GaAlO₃ (gallium aluminum oxide) (P2/m, monoclinic) by DFT (PBEsol) => calculated band-gap energy 2.3 eV; vs experiment: GaAlO3 (alloy, R-3c): band gap 6.45 eV (film, XPS energy-loss onset)
SiCP₂ (Pmn2₁, orthorhombic) by rev-vdW-DF2 => calculated band-gap energy 0.0 eV
Rb2SiH6 (Fm-3m), -2% biaxial strain in the (111) plane by vdW-DF2 => calculated band-gap energy 2.4 eV
ordered Ag₃Ta₀.₅Nb₀.₅S₄ (P4̄m2, tetragonal) by hybrid DFT (HSE06) => calculated band-gap energy 2.7 eV